Computed values

Heusler InMnNi$_2$ by DFT-PBEsol → magnetic moment per atom 1.06 μB per atom [expt.: net moment 1.1 μB/atom]
NbO$_4$V (Cmmm) by DFT-PBE → magnetic moment per atom 0.30 μB per atom
CoZn (Pm-3m) by DFT-PBEsol → magnetic moment per atom 0.31 μB per atom
Bi$_2$FeLaO$_6$ (R3), P = 20 GPa by SCAN → magnetic moment per atom 0.50 μB per atom
Mn$_3$Ni$_5$ (Im-3m) by DFT-PBEsol → magnetic moment per atom 1.74 μB per atom
VSn3S8 (P2/m), -2.4% uniaxial strain along [010], other dimensions held by DFT-r2SCAN → magnetic moment per atom 0.08 μB per atom
Sr2ZrRuO6 (C2/m), +1.5% uniaxial strain along [100] by revTPSS → magnetic moment per atom 0.20 μB per atom
FMnO$_5$ScSr$_2$ (Pmmm), same cell size and shape as Sr$_2$GaMnO$_5$F by DFT-r2SCAN → magnetic moment per atom 0.30 μB per atom
NbReTe$_4$ (P3m1) by RPBE → magnetic moment per atom 0.16 μB per atom
HfN$_2$V (P4/mmm), same cell size and shape as HfNbN$_2$ by DFT-r2SCAN → magnetic moment per atom 0.57 μB per atom
Nb$_2$O$_6$Ti (P-3m1) by rSCAN → magnetic moment per atom 0.07 μB per atom
FeMnNi$_2$ (Pmmm) by DFT-PBEsol → magnetic moment per atom 1.88 μB per atom